Calculated properties

Formula & Space group & System & Functional & Remark & Ionization potential [eV] & measured \\
\hline
AlTl$_2$F$_5$ & Cmcm, No. 63 & (100) surface plane, top layer half a plane of Tl, then F, from the bulk band edges & HSE & - & 6.64 & - \\
UH8C14O6 & No. 12 & (1 1 1) face, top layer O, then H, from the bulk band edges & r²SCAN+rVV10 & - & 6.61 & - \\
scheelite-type AgTcO4 & I41/a & (213) surface, ending in O over O, AgO2 and Tc, from the bulk band edges & r²SCAN & - & 7.30 & - \\
NbBO$_4$ & I4$_1$/amd, No. 141 & (110) surface plane, top layer 2 O, then NbB, from the bulk band edges & HSE & - & 9.19 & - \\
Mg4MnO5 & C2/m & (31-2) surface, ending in Mg4MnO5 over Mg4MnO5, from the bulk band edges & HSE & - & 4.30 & - \\
GaAl3N4 & Pm & (001) surface, ending in AlN over AlN and AlN, from the bulk band edges & HSE & - & 6.60 & - \\
AgS$_2$O$_6$F$_2$ & P2$_1$/c, No. 14 & (100) surface plane, top layer O, then SO, from the bulk band edges & HSE & - & 9.64 & - \\
SnCdAg$_2$S$_4$ & I$\bar{4}$2m, No. 121 & (102) surface plane, top layer SnCdAg2S4, then SnCdAg2S4, from the bulk band edges & HSE & - & 6.36 & - \\
beta-Zn$_2$BaP$_2$ & - & (101) surface plane, top layer half a plane of Ba, then Zn, from the bulk band edges & r²SCAN & - & 2.47 & Zn2BaP2 (I4/mmm): ionisation energy 4.9 eV (powder, photoelectron yield spectroscopy) \\
columbite-type V$_2$NiO$_6$ & - & (110) surface plane, top layer VO, then O, from the bulk band edges & HSE & - & 9.10 & - \\
Sn2Se3 & Pnma & (100) surface, ending in Sn (out of SnSe) over Se (out of SnSe), Se, Sn (out of SnSe), Se (out of SnSe) and SnSe, from the bulk band edges & HSE & - & 4.83 & - \\
Sn$_2$KBr$_5$ & I4/mcm, No. 140 & (001) surface plane, top layer half a plane of Sn$_2$Br, then 2 Br, from the bulk band edges & r²SCAN+rVV10 & - & 6.08 & - \\
Ho3PON4 & I4/mcm & (112) surface, ending in half a plane of P2O2 over N, from the bulk band edges & HSE & 4f levels left out & 4.84 & - \\
La3BiSe6 & Cmc21 & (110) surface, ending in Se over La, from the bulk band edges & HSE & - & 5.68 & - \\
ordered Mg$_{0.8}$Zn$_{0.2}$Se & R3m, No. 160 & (01$\bar{1}$20) surface plane, top layer Mg$_4$ZnSe$_5$, then Mg$_4$ZnSe$_5$, from the bulk band edges & HSE & - & 6.59 & - \\
Cs2PdI2Br4 & I4/mmm & (101) surface, ending in Cs over 2 Br, from the bulk band edges & r²SCAN+rVV10 & - & 5.24 & - \\
orthorhombic FeHoO$_3$ & - & (100) surface plane, top layer 2 O, then Ho, from the bulk band edges & HSE & 4f levels left out & 6.91 & - \\
karrooite (Ti$_2$MgO$_5$) & Cmcm, No. 63 & (001) surface plane, top layer MgO, then O, from the bulk band edges & HSE & - & 6.31 & - \\
Ag2HgSiS4 & Pmn21 & (110) surface, ending in Hg over S, from the bulk band edges & r²SCAN & - & 5.53 & - \\
Ca$_6$GeO$_8$ & Fm$\bar{3}$m, No. 225 & (100) surface plane, top layer Ca$_2$GeO$_4$, then O, from the bulk band edges & HSE & - & 5.71 & - \\
HgAl2S4 & I-4 & (001) surface, ending in half a plane of Al over 2 S, from the bulk band edges & HSE & - & 8.02 & - \\
SnMnBiO$_6$ & P4$_2$nm, No. 102 & (210) surface plane, top layer 4 O, then O, BiMnSnO (out of BiMnSnO$_2$) and 3 O, from the bulk band edges & r²SCAN & - & 6.42 & - \\
LiSbF$_4$ & P2$_1$3, No. 198 & (100) surface plane, top layer F, then F, Sb and Li, from the bulk band edges & r²SCAN & - & 7.51 & - \\
Re$_2$NiO$_8$ & C2/m, No. 12 & (001) surface plane, top layer O, then Re, from the bulk band edges & r²SCAN+U+rVV10 & - & 8.81 & - \\
MgGeF$_6$ & R$\bar{3}$, No. 148 & (10$\bar{1}$1) surface plane, top layer half a plane of Mg, then F, from the bulk band edges & HSE & - & 12.40 & - \\
Al2Ge2O7 & P21/c & (100) surface, ending in O over Al, from the bulk band edges & HSE & - & 9.88 & - \\
TlH$_2$PO$_4$ & P2$_1$/c, No. 14 & (001) surface plane, top layer O, then H, O and Tl, from the bulk band edges & HSE & - & 8.00 & - \\
Cd$_2$Ba$_5$Sb$_4$O$_2$ & C2/m, No. 12 & (001) surface plane, top layer Cd, then Sb, from the bulk band edges & HSE & - & 3.95 & - \\
CsAuTe & Pmma & (012) surface, ending in Te over Cs, from the bulk band edges & HSE & - & 4.71 & - \\
Ag3(NO3)2(N3) & No. 36 & (1 0 0) face, top layer AgN3, then O, from the bulk band edges & r²SCAN & - & 5.83 & - \\
SrTe3O8 & P42/m & (100) surface, ending in half a plane of O over O and 2 O, from the bulk band edges & HSE & - & 8.14 & - \\
Sr2ScAlSe5 & Cmc21 & (010) surface, ending in half a plane of Se over Se, from the bulk band edges & HSE & - & 6.58 & - \\